Calculated properties

Ag5Pd [Cmmm, No. 65], (100) facet, 6.1 Å thick film by DFT (r2SCAN) => average nearest-neighbor distance 2.820 angstrom, distance between the top and bottom atomic planes of the slab 4.139 angstrom, shortest nearest-neighbor distance 2.791 angstrom
SrWF5 [C2/c] by HSEsol (remark: doubtful: the cells may be in different spin or electronic states, so their differences needn't come from the stated change) => calculated width of the largest electronic gap close to E_F 0.483 eV
Au4Pd3Y [Immm, No. 71], (100) facet, 9.9 Å thick film by vdW-DF-cx (remark: doubtful: it includes the strain energy of another functional's geometry) => E_surf 1.75 J/m2
ClCs2HO [P2_1/m, No. 11], (010) facet, 9.3 Å thick film by DFT (r2SCAN) => valence band maximum below the vacuum level 4.76 eV
SeZr2 [P6_3/mmc, No. 194], (11-20) facet, 6.9 Å thick film by r²SCAN+SOC => electronic DOS in a window of about ±0.2 eV centered on the Fermi energy 0.859 states/eV per atom
Ba4SrTe5 [Fmmm], P substituting for Te (next to 5 Ba and 1 Sr), 1 in 15 by DFT (r2SCAN) => unit-cell parameter a 6.974 angstrom, b-axis length 6.966 angstrom, length of lattice vector c 34.84 angstrom, average distance from the dopant site to its 6 nearest neighbors 3.392 angstrom, volumetric strain based on volume per atom -1.291 %
PtSSe [P-3m1, No. 164] by HSE06+D3(BJ) => calculated VBM–CBM gap 0.32 eV
CoLa2Si [R3m, No. 160], (11-20) facet, 10.1 Å thick film by DFT (PBEsol) => workfunction 3.08 eV
AlBeGaTe4 [I-4, No. 82], neutral gallium on the aluminum site, simulation box of 35 atoms by DFT (r2SCAN) => calculated width of the largest electronic gap close to E_F 1.339 eV, calculated ε(lowest unoccupied) − ε(highest occupied) 1.339 eV
H8KN3 [C222_1, No. 20] by DFT (r2SCAN) => unit-cell parameter a 6.852 angstrom, b-axis length 9.836 angstrom, length of lattice vector c 6.590 angstrom; vs experimental value: a = 6.839, b = 9.953, c = 6.59 Å (on the paper's own axes)
Ca3Gd4O9 [R3, No. 146], bismuth substitutional on calcium (site 3 of 3), site fraction 1/6 by hybrid DFT (HSE06) => calculated width of the largest electronic gap close to E_F 1.779 eV, calculated ε(lowest unoccupied) − ε(highest occupied) 1.656 eV, net μ_spin per cell 57 μB, largest atomic spin magnetic moment 6.925 μB
Ba3O6Ti2 [I4/mmm, No. 139] by hybrid DFT (HSE06) => calculated VBM–CBM gap 0.00 eV
Y6NiBr10 [P-1], (001) surface, 8.3 Å film by DFT-LDA (remark: doubtful: it includes the strain energy of another functional's geometry) => E_surf 0.15 J/m2
AlCo4W [P-3m1, No. 164], (10-10) facet, 8.0 Å thick film by DFT (r2SCAN) => E_surf 2.37 J/m2
AsB2P [Cm, No. 8], sulfur substitutional on phosphorus, +1.2% biaxial strain in the (10-10) plane (cubic {211}), 1 in 9 substituted by DFT (PBEsol) => calculated width of the largest electronic gap close to E_F 0.722 eV, calculated ε(lowest unoccupied) − ε(highest occupied) 0.000 eV
Cr2Ti [Fd-3m, No. 227], zirconium substitutional on chromium, site fraction 1/16 by DFT (r2SCAN) => energy of substitution 1.70 eV
ordered Mg0.5Cd0.5Se0.75Te0.25 [R3m, No. 160], neutral cadmium vacancy (next to 4 Se), simulation box of 32 atoms by DFT (r2SCAN) => mean outward displacement of first-shell atoms from the defect site -0.070 angstrom, maximum host-atom displacement Δr_max 0.143 angstrom
Pt4Pd5Zn4 [I4/m], (110) surface, 20.5 Å film by DFT (r2SCAN) => workfunction 4.95 eV
ZrMo2O8 (zirconium molybdate) [P-3m1, No. 164] by RS-DDH => calculated width of the largest electronic gap close to E_F 5.288 eV, calculated ε(lowest unoccupied) − ε(highest occupied) 5.288 eV
Cd3MgS6Zn2 [P31m, No. 157], (10-10) facet, 17.9 Å thick film by EV93 => electron affinity (EA) 3.27 eV
CaSc2Zn9 [C2/m, No. 12], aluminum substitutional on zinc (site 2 of 3), site fraction 1/27 by r²SCAN+SOC => electronic DOS in a window of about ±0.4 eV centered on the Fermi energy 0.515 states/eV per atom
NiCoRuSi2 [Pmma] by DFT (PBEsol) (remark: doubtful: the cell and its end members may not have kept one structure) => mixing enthalpy with respect to Pmma NiCo2Si2 and Pmma NiRu2Si2 -27.85 meV atom⁻¹
In3GaSb4 [Cm], S substituting for Sb (site 6 of 8), 1 in 24 by DFT (PBEsol) (remark: doubtful) => energy of substitution -0.52 eV
Cd4Se5Sn [C2/m, No. 12], neutral tin on the selenium site (site 1 of 3), simulation box of 30 atoms by DFT (PBEsol) => electronic DOS in a window of about ±0.4 eV centered on the Fermi energy 0.183 states/eV per atom